Measurements on CuBiS2 (Pnma) at ambient pressure find a volume of 21.81 Å³/atom (diffraction). At the PBEsol level, emplectite CuBiS2 (P = 4.5 GPa) shows a volume of 19.9 Å³ per atom.

At the PBEsol level, Sr2K2AsPO8 (Amm2) shows a volume of 15.6 Å³ per atom.

According to r2SCAN+D3(BJ), rhombohedral TeSe2 (R-3m, #166) (under biaxial strain of +3% in the (0001) plane) has a volume of 28.8 Å³ per atom.

At the vdW-DF2 level, cubic intermetallic Y2PdAg (Fm-3m, #225) shows a volume of 24.4 Å³ per atom.